Calculated properties

compound & symmetry & case & theory & result & experiment \\
\hline
Pd2NiZn & P4/mmm & neutral Pd vacancy, 32-atom cell & DFT-PBEsol & near-Fermi-level density of states (DOS, window half-width ≈ 0.4 eV) 1.029 states/eV per atom; degree of spin polarisation around E$_{F}$ -31.13 %; total magnetization of the cell 3.409 Bohr magnetons; largest single-site spin moment (m$_{max}$) 0.458 Bohr magnetons & - \\
MoPd9Ag2 & P4/mmm & Au substituting for Pd (site 1 of 4), 1 in 18 & DFT-r2SCAN & near-Fermi-level density of states (DOS, window half-width ≈ 0.4 eV) 0.915 states/eV per atom & - \\
GeRh$_{5}$Sc$_{6}$ & Immm & - & BEEF-vdW & near-Fermi-level density of states (DOS, window half-width ≈ 0.4 eV) 0.524 states/eV per atom & - \\
AuBi$_{3}$Cu$_{5}$Sn$_{3}$ & P3m1 & Au$_\text{Sn}$[0] center (site 2 of 3), 36-site supercell & mBEEF & near-Fermi-level density of states (DOS, window half-width ≈ 0.4 eV) 0.367 states/eV per atom & - \\
AsTeU & P4/nmm & - & LDA+SOC & near-Fermi-level density of states (DOS, window half-width ≈ 0.4 eV) 1.932 states/eV per atom; largest single-site spin moment (m$_{max}$) 1.543 Bohr magnetons; largest magnitude of the atomic orbital moment μ$_{L}$ 2.681 Bohr magnetons & AsTeU (I4/mmm): ordered moment 1.59 μB (for U, 4.2 K, neutron powder diffraction) \\
BBi$_{2}$Sc$_{4}$ & I4/mmm & - & N12 & near-Fermi-level density of states (DOS, window half-width ≈ 0.4 eV) 0.632 states/eV per atom & - \\
Cu$_{19}$Pd & P4/mmm & - & DFT-r2SCAN & near-Fermi-level density of states (DOS, window half-width ≈ 0.4 eV) 0.293 states/eV per atom & - \\
Mg$_{2}$Pd$_{8}$Zn & P4/mmm & Au$_\text{Mg}$ center, dopant: Au, 12.5% & r2SCAN+SOC & near-Fermi-level density of states (DOS, window half-width ≈ 0.4 eV) 0.714 states/eV per atom & - \\
Mg2La3Ag & C2/m & Hf substituting for La (next to 4 Ag, 6 La and 4 Mg), 1 in 12 & DFT-r2SCAN & near-Fermi-level density of states (DOS, window half-width ≈ 0.4 eV) 0.995 states/eV per atom & - \\
ClHSc & R-3m & V$_\text{H}$[0] center, 24-site supercell & HSE06+D3(BJ) & near-Fermi-level density of states (DOS, window half-width ≈ 0.4 eV) 0.070 states/eV per atom & - \\
MoN$_{3}$W$_{2}$ & C2 & - & DFT-r2SCAN & near-Fermi-level density of states (DOS, window half-width ≈ 0.4 eV) 0.530 states/eV per atom & - \\
AuMg$_{4}$Sn & R-3m & Mn$_\text{Mg}$ center (10-fold site), substitution level 1/16 & DFT-PBEsol & near-Fermi-level density of states (DOS, window half-width ≈ 0.4 eV) 0.410 states/eV per atom; degree of spin polarisation around E$_{F}$ -9.99 %; largest single-site spin moment (m$_{max}$) 4.042 Bohr magnetons & - \\
SnW2MoS8 & P-6m2 & As substituting for S (site 2 of 4), 1 in 24 & rVV10 & near-Fermi-level density of states (DOS, window half-width ≈ 0.4 eV) 0.177 states/eV per atom & - \\
quadruple perovskite Cu$_{3}$Fe$_{4}$LaO$_{12}$ & - & - & DFT-PBEsol & near-Fermi-level density of states (DOS, window half-width ≈ 0.4 eV) 0.569 states/eV per atom; degree of spin polarisation around E$_{F}$ -23.69 %; largest single-site spin moment (m$_{max}$) 2.272 Bohr magnetons & ordered moment 4.03 μB (for Fe, 50 K, neutron powder diffraction) \\
Sc3Ru2Pt & P-3m1 & neutral Ru-on-Sc antisite (next to 4 Pt and 4 Ru), 36-atom cell & DFT (LDA) & near-Fermi-level density of states (DOS, window half-width ≈ 0.4 eV) 0.499 states/eV per atom & - \\
WMo2Ga & P42/mmc & - & vdW-DF2 & near-Fermi-level density of states (DOS, window half-width ≈ 0.4 eV) 0.486 states/eV per atom & - \\